At the DFT (LDA) level, YSiGeNbO8 in I-4m2 shows a lattice constant a of 6.663 angstrom, a c of 6.024 angstrom, a crystal density of 5.098 g/cm³ and a mean nearest-neighbour distance of 1.752 angstrom.
At the r2SCAN+D3(BJ) level, GaN5O14 in I-4 (P = 1.5 GPa) shows a lattice constant a of 8.832 angstrom, a c of 5.731 angstrom, a crystal density of 2.702 g/cm³, a mean nearest-neighbour distance of 1.266 angstrom, a shortest O–neighbor distance in the first coordination shell of 1.133 angstrom and a maximum first-shell bond length around oxygen of 1.342 angstrom. As measured, GaN5O14 (I-4) at ambient pressure has a = 9.277, c = 6.115 Å (single crystal, 298 K, single-crystal X-ray diffraction).